Simulation summary

When a neutral Te vacancy defect (Vac_Te) (site 1 of 2) in BaMo₆Te₆ [P6̄] (supercell of 26 atoms) is calculated with HSE06, the calculated largest spacing between adjacent energy levels near the Fermi level is 0.292 eV and the calculated HOMO-LUMO energy gap ΔEHL is 0.292 eV.
We ran r2SCAN on a substitutional Cl impurity at the Br site (Cl_Br) (3-fold site) in Li₂CaBr₄ [C2/m] (on 1 of 20 sublattice sites) and found that its calculated largest spacing between adjacent energy levels near the Fermi level is 5.431 eV and its calculated HOMO-LUMO energy gap ΔEHL is 5.431 eV.
We ran r2SCAN+D3(BJ) on BiNO₄ [Aem2] and found that its calculated largest spacing between adjacent energy levels near the Fermi level is 3.364 eV and its calculated HOMO-LUMO energy gap ΔEHL is 3.364 eV.
We ran HSE06 on a substitutional Bi impurity at the Te site (Bi_Te) in a sheet of Te₂SeO₇ (on 1 of 8 sublattice sites) and found that its calculated largest spacing between adjacent energy levels near the Fermi level is 3.252 eV, its calculated HOMO-LUMO energy gap ΔEHL is 1.194 eV, its total spin moment per cell is 1 μB and its max. atomic spin moment ms is 0.168 μB.
When a substitutional Sb impurity at the Zn site (Sb_Zn) (next to 1 Se and 3 Te) in ordered ZnSe₀.₅Te₀.₅ [P3m1] (on 1 of 18 sublattice sites) is calculated with PBEsol+D3(BJ), the calculated largest spacing between adjacent energy levels near the Fermi level is 0.391 eV and the calculated HOMO-LUMO energy gap ΔEHL is 0.000 eV. When undoped ZnSe0.5Te0.5 (alloy, F-43m) is measured, the band gap is 2.3 eV.
We ran r2SCAN on a substitutional Cd impurity at the In site (Cd_In) in InSnVBr₆ [P312] (on 1 of 6 sublattice sites) and found that its calculated largest spacing between adjacent energy levels near the Fermi level is 1.167 eV and its calculated HOMO-LUMO energy gap ΔEHL is 0.000 eV.
We ran HSE06 on a substitutional Hg impurity at the Ag site (Hg_Ag) in delafossite silver aluminium oxide [R3̄m] (on 1 of 7 sublattice sites) and found that its calculated largest spacing between adjacent energy levels near the Fermi level is 1.382 eV and its calculated HOMO-LUMO energy gap ΔEHL is 0.000 eV. When undoped AgAlO2 (3-layer polytype, R-3m) is measured, the band gap is 3.2 eV (powder, diffuse reflectance).
We ran HSE06 on a substitutional Bi impurity at the Li site (Bi_Li) in ferroelectric lithium metaniobate [R3c] (on 1 of 8 sublattice sites) (remark: doubtful: the moment doesn't fit the electron count, so bands are partly filled on this k-mesh) and found that its calculated largest spacing between adjacent energy levels near the Fermi level is 3.332 eV, its calculated HOMO-LUMO energy gap ΔEHL is 0.000 eV, its total spin moment per cell is 0.750 μB and its max. atomic spin moment ms is 0.166 μB. In the lab, undoped LiNbO3 (R3c) shows a band gap of 4.19 eV (ultraviolet reflectivity).
We ran PBEsol on a neutral O vacancy defect (Vac_O) (2-fold site) in NaInGe₂O₆ pyroxene (supercell of 40 atoms) and found that its calculated largest spacing between adjacent energy levels near the Fermi level is 2.531 eV and its calculated HOMO-LUMO energy gap ΔEHL is 2.531 eV.
When a neutral N vacancy defect (Vac_N) (next to 3 Al and 1 In) in ScInAl₂N₄ [P3m1] (supercell of 32 atoms) is calculated with r2SCAN (remark: doubtful), the calculated largest spacing between adjacent energy levels near the Fermi level is 1.775 eV.
We ran r2SCAN50 on PbB₄O₇ (lead tetraborate) [Pmn2₁] and found that its calculated largest spacing between adjacent energy levels near the Fermi level is 8.649 eV and its calculated HOMO-LUMO energy gap ΔEHL is 8.649 eV.
We ran HSEsol on Cu₃V₂O₈ (copper(II) orthovanadate) [P2₁/c] (remark: not the ground state; doubtful) and found that its calculated largest spacing between adjacent energy levels near the Fermi level is 2.522 eV. As measured, Cu3V2O8 (P-1) has a band gap of 2.18 eV (powder, diffuse reflectance).
We ran HSE06 on a substitutional Sc impurity at the La site (Sc_La) in La₂W₃O₁₂ (lanthanum(III) tungstate) [C2/c] (on 1 of 4 sublattice sites) and found that its calculated largest spacing between adjacent energy levels near the Fermi level is 5.276 eV and its calculated HOMO-LUMO energy gap ΔEHL is 5.276 eV.
When a substitutional Bi impurity at the Ga site (Bi_Ga) in delafossite copper(I) gallium oxide [R3̄m] (14.3% Bi substitution) is calculated with HSE06, the calculated largest spacing between adjacent energy levels near the Fermi level is 2.807 eV and the calculated HOMO-LUMO energy gap ΔEHL is 2.807 eV. In experiments on undoped CuGaO2 (R-3m), the band gap is 2.55 eV (powder, optical absorption).
We ran r2SCAN on ordered GeSe₀.₂₅Te₀.₇₅ [Pm] and found that its calculated largest spacing between adjacent energy levels near the Fermi level is 0.477 eV and its calculated HOMO-LUMO energy gap ΔEHL is 0.477 eV.
We ran HSE06 on a substitutional N impurity at the O site (N_O) (site 3 of 4) in Cu₄In₃GaO₈ [P2/m] (on 1 of 16 sublattice sites) and found that its calculated largest spacing between adjacent energy levels near the Fermi level is 0.886 eV, its calculated HOMO-LUMO energy gap ΔEHL is 0.000 eV, its total spin moment per cell is 1 μB and its max. atomic spin moment ms is 0.356 μB.